DFT results

| compound | symmetry | case | theory | remark | result | experimental value |
|---|---|---|---|---|---|---|
| Pd2As | #36 | biaxially strained by -2.4% in the (001) plane | PET-MAD-S 1.6 (machine-learned potential) | - | energy relative to the unstrained cell 6.739 meV/atom; mean in-plane stress, positive in tension -2.972 GPa | - |
| InScY2N | #123 | - | AM05 | - | volume 20 Å³ per atom | - |
| YbPt | Pm-3m | +1.2% biaxial strain in the (111) plane | r²SCAN | doubtful | volume 21 Å³ per atom | unstrained YbPt (Pnma): volume 20.63 Å³/atom (diffraction) |
| VNbTi2O8 | #10 | biaxially strained by +1% in the (001) plane | r²SCAN | - | lattice constant a 4.687 Å; lattice constant b 3.024 Å; lattice constant c 9.218 Å; density 4.671 g/cm³; mean distance to the nearest neighbour 1.929 Å; shortest distance from V to its first shell of neighbours 2.000 Å | - |
| Pd2C | #140 | keeping the Pd2B lattice | PBEsol | - | mean distance to the nearest neighbour 2.309 Å; mean distance from the C site to its 10 nearest neighbours 2.330 Å | - |
| Ag4PdCa5 | #123 | [100] axis strained uniaxially by -0.5% | HSE06 | - | volume 25 Å³ per atom | - |
| RbBrF6 (rubidium hexafluoridobromate(V)) | #166 | - | SevenNet-l3i5 (machine-learned potential) | - | formation energy -1.6 eV per atom | - |
| Al5NiCo4 | #123 | - | PBEsol | - | bulk modulus 189 GPa | - |
| SnLu2O | #129 | [110] axis strained uniaxially by +4.5% | PBEsol | - | density of states within about 0.2 eV of the Fermi level 0.165 states/eV per atom; energy relative to the unstrained cell 22.71 meV/atom; uniaxial stress, positive in tension 7.901 GPa | - |
| In2TlCsICl3 | #1 | P1 ordering, 45% unlike pairs | HSE06 | - | energy relative to the Pm order -14.87 meV/atom | - |
| PbCoIrMn | #216 | keeping the MnIrCoGe lattice | LDA (VWN) | - | density of states within about 0.2 eV of the Fermi level 0.497 states/eV per atom; mean Fermi velocity 3.818 10⁵ m/s; spin polarisation near the Fermi level -5.94 %; largest spin moment on one atom 3.233 μB | - |
| GaKGeO4 | #82 | - | MACE-MPA-0 (machine-learned potential) | - | formation energy -2.0 eV per atom | - |